Simulation summary

* Ga$_{3}$Al$_{4}$P$_{6}$As (space group R3m, rhombohedral): hybrid DFT (HSE06) electron effective mass 0.33 m_e
* Zn2HfO4 (space group Cmmm): MACE-MPA-0 (machine-learned potential) E$_{f}$ -2.4 eV atom⁻¹
* MgHgC$_{4}$N$_{4}$S$_{4}$ (space group I$\bar{4}$, tetragonal): GW (G0W0@HSE06) calculated energy band gap 4.9 eV
* Na$_{2}$PbSnCl$_{6}$ (space group R3, rhombohedral), ε = -3% along [0001], all other strain components zero: r2SCAN+D3(BJ) calculated smallest valence-to-conduction band gap at the same k-point 3.936 eV
* AuCu$_{4}$InSn$_{2}$ (space group Pmm2, orthorhombic): DFT (r2SCAN) calculated energy band gap 0.0 eV
* Be$_{2}$PN$_{3}$ (space group Cmc2$_{1}$, orthorhombic): G0W0+BSE refractive index n at 589 nm with electron-hole interaction 2.067
* Sc$_{2}$Br$_{4}$ICl (space group Cm, monoclinic): DFT (r2SCAN) (remark: doubtful: it includes the strain energy of another functional's geometry) ScBr$_{2}$I–ScBr$_{2}$Cl mixing energy (C2/m endmembers as reference) 3.583 meV/atom
* zinc-blende MgSe (space group F-43m): hybrid DFT (HSE06) calculated smallest valence-to-conduction band gap at the same k-point 3.636 eV; vs expt.: band gap 4.05 eV (zinc blende, 300 K)
* Sc$_{3}$Ru$_{2}$Ga (space group P4/mmm, tetragonal): DFT (r2SCAN) lattice parameter along the a axis 3.259 Å, unit-cell edge length c 9.683 Å, mass density 6.568 g/cm3, average distance from each atom to its closest neighbor 2.770 Å, average distance from Sc to its 14 nearest neighbors 3.001 Å
* zinc-blende GaN: DFT (r2SCAN) G$_{H}$ 114.2 GPa, VRH-averaged elastic modulus E 287.1 GPa, elastic stiffness constant C$_{11}$ 286.1 GPa, elastic stiffness constant C$_{12}$ 152.2 GPa, elastic stiffness constant C$_{44}$ 163.4 GPa, ω$_{max}$(Γ) of the simulation cell 686.1 1/cm; vs expt.: C11 285 GPa (4.7 K, picosecond acoustics); GaN (F-43m): Young's modulus 293 GPa (film, Berkovich nanoindentation), C12 149 GPa (film, 515 nm, 295 K, surface Brillouin scattering), C44 157.7 GPa (film, 515 nm, 295 K, surface Brillouin scattering); GaN (wurtzite, P63mc): shear modulus 121 GPa (single crystal, indentation)
* HfNbCAl (space group P63mc): DFT (PBEsol) average DOS within approximately ±0.2 eV of the Fermi level 0.295 states/eV per atom, G$_{H}$ 116.2 GPa, VRH-averaged elastic modulus E 282.6 GPa, elastic stiffness constant C$_{11}$ 322.3 GPa, elastic stiffness constant C$_{12}$ 87.90 GPa, elastic stiffness constant C$_{13}$ 101.0 GPa
* MgSc$_{2}$HfN$_{4}$ (space group P2/m, monoclinic), uniaxially strained by +1% along [100]: hybrid DFT (HSE06) calculated smallest valence-to-conduction band gap at the same k-point 0.720 eV
* BaSrAuP (space group F$\bar{4}$3m, cubic): DFT (PBEsol) elastic stiffness constant C$_{44}$ 20.99 GPa, Poisson's ratio (Hill) 0.267, v$_{L}$ (polycrystal) 3.444 km s⁻¹, isotropic aggregate V$_{S}$ 1.942 km s⁻¹, Debye temperature derived from elastic moduli 213.7 K
* Ti$_{2}$CAs (space group R3m, rhombohedral): RPA@r2SCAN E$_{f}$ -0.9 eV atom⁻¹
* Ti$_{2}$Ni$_{2}$Si (space group Immm, orthorhombic): r2SCAN+rVV10 (remark: doubtful: it includes the strain energy of another functional's geometry) E$_{f}$ -0.6 eV atom⁻¹
* TaNi2Si2 (space group I4/mmm): hybrid DFT (HSE06) atomic volume 13 A^3/atom
* W$_{2}$CuNi (space group P4/mmm, tetragonal): DFT (LDA) atomic volume 13 A^3/atom
* TiNb$_{2}$Mo$_{3}$ (space group Cmmm, orthorhombic): mBEEF average DOS within approximately ±0.2 eV of the Fermi level 0.865 states/eV per atom
* ZnCd$_{4}$SeTe$_{4}$ (space group Imm2, orthorhombic): DFT (PBEsol) (remark: doubtful) mean high-frequency relative permittivity 9.012, mean long-wavelength refractive index 3.002
* Sr$_{2}$NbO$_{4}$ (space group I4/mmm, tetragonal), uniaxially strained by -1% along [110]: HSEsol calculated energy band gap 0.0 eV
* Hg$_{2}$Mg$_{2}$Se$_{3}$Te (space group P$\bar{4}$m2, tetragonal), (100)-plane biaxial strain: +1.6%, cell clamped out of plane: DFT (LDA) (remark: doubtful: differences from other cells or methods may come from unequal k-meshes, smearings or other settings; without LO-TO splitting) highest-frequency Γ mode without LO–TO splitting 284 1/cm
* MgO (space group Fm-3m): G0W0+BSE refractive index n at 589 nm with electron-hole interaction 1.749; vs expt.: refractive index 1.7366 (at 589 nm, isotropic)
* Cs$_{2}$PdH$_{3}$Cl (space group Amm2, orthorhombic): hybrid DFT (HSE06) (remark: without LO-TO splitting) highest-frequency Γ mode without LO–TO splitting 2014 1/cm
* Pb3Zn3Te5Se (space group Cm): rVV10 (remark: doubtful) electron effective mass 0.21 m_e